First-principles data

When Ta2WN3 (P-6m2) is calculated with r²SCAN+rVV10 (remark: doubtful: it includes the strain energy of another functional's geometry), the formation energy is -1.02 eV per atom.

When MgZn2S3 (I-4m2) is calculated with PW91 (remark: doubtful: it includes the strain energy of another functional's geometry), the formation energy is -1.04 eV per atom.

When B2 PdIn is calculated with DFT (PBEsol), the formation energy is -0.53 eV per atom. Experiment gives it a formation enthalpy of -122.8 kJ/mol (powder, 320 K, liquid-tin solution calorimetry).

We ran PET-MAD-S 1.6 (machine-learned potential) on Cd$_2$HgS$_2$Se (I$\bar{4}$m2) and found that its formation energy is -0.60 eV per atom.

When In2AlP2As (I-4m2) is calculated with PET-OMAD-S (machine-learned potential), the formation energy is -0.30 eV per atom.

When Pd$_2$In$_3$ (P$\bar{3}$m1) is calculated with rev-vdW-DF2, the formation energy is -0.42 eV per atom. As measured, it has a formation enthalpy of -276.1 kJ/mol (powder, 320 K, tin solution calorimetry).

When Tl$_3$VSe$_4$ (I$\bar{4}$3m) is calculated with PET-MAD-S 1.6 (machine-learned potential), the formation energy is -0.67 eV per atom.

When MoNiAl2 (Fm-3m) is calculated with DFT (PBEsol), the formation energy is -0.21 eV per atom.

When VZrTi$_2$N$_2$ (Amm2) is calculated with DFT (r2SCAN), the formation energy is -1.26 eV per atom.

When LaPd$_2$ (P6/mmm) is calculated with PW91, the formation energy is -0.75 eV per atom.

We ran PET-OMat-S (machine-learned potential) on Pb2SSe (P3m1) and found that its formation energy is -0.48 eV per atom.

When Al$_3$NSb$_2$ (I$\bar{4}$m2) is calculated with PET-OMat-S (machine-learned potential), the formation energy is -0.12 eV per atom.

When Rb$_4$ClF$_3$ (Pm$\bar{3}$m) is calculated with DFT (r2SCAN) (remark: doubtful: it includes the strain energy of another functional's geometry), the formation energy is -2.62 eV per atom.

We ran MACE-MPA-0 (machine-learned potential) on osmium disulfide (P4$_2$/mnm) and found that its formation energy is -0.13 eV per atom. Measurements on OsS2 (Pa-3) find a formation enthalpy of -35.3 kcal/mol (298 K).

We ran DFT-LDA on B$_2$NP (Amm2) and found that its formation energy is -0.46 eV per atom.

When zinc-blende beryllium oxide is calculated with TPSS, the formation energy is -2.81 eV per atom. Experiment gives BeO (P63mc) a formation enthalpy of -611 kJ/mol (from combustion enthalpy of the element).

When AgInTe2 (I-42d) is calculated with DFT (PBEsol), the formation energy is -0.22 eV per atom. When it is measured, the formation enthalpy is -115 kJ/mol (at 298 K, by electromotive force measurements).

When WNb$_2$CN$_2$ (P$\bar{6}$m2) is calculated with DFT (r2SCAN), the formation energy is -0.74 eV per atom.

When TiMoGe (R3m) is calculated with DFT (PBEsol), the formation energy is 0.02 eV per atom.

We ran AM05 on Rb$_2$PtGe$_2$ (P$\bar{3}$m1) and found that its formation energy is 0.00 eV per atom.

We ran r²SCAN+D3(BJ) on CsSnAs (P63mc) (remark: doubtful: it includes the strain energy of another functional's geometry) and found that its formation energy is -0.48 eV per atom.

We ran RPBE on NiSn$_2$ (P$\bar{3}$m1) and found that its formation energy is -0.02 eV per atom.

We ran vdW-DF-C09 on PtCuAl$_2$ (P$\bar{6}$m2) and found that its formation energy is -0.41 eV per atom.

We ran optB88-vdW on W$_3$Re$_2$ (R$\bar{3}$m) (remark: doubtful: it includes the strain energy of another functional's geometry) and found that its formation energy is 0.09 eV per atom.